Simulation summary

When Bi$_{2}$Hg$_{3}$S$_{2}$Cl$_{8}$ in C2/m, no. 12 is calculated with PBE+D3, the formation energy is -0.83 eV/atom.

We ran r2SCAN0 on Hf$_{2}$InC MAX phase in P6$_{3}$/mmc, no. 194 and found that its lattice constant a is 3.311 Å and its lattice constant c is 14.754 Å. Measurements on it find a = 3.308 Å (powder, X-ray diffraction).